Computed values

[DFT (PBEsol)] LaCu2In (Fm-3m): a-axis length = 6.775 Å, ρ_calc = 8.134 g/cc, average nearest-neighbor distance = 2.934 Å, shortest In–neighbor distance in the first coordination shell = 2.934 Å, maximum first-shell bond length around indium = 2.934 Å [observed: a = 6.856 Å (diffraction)]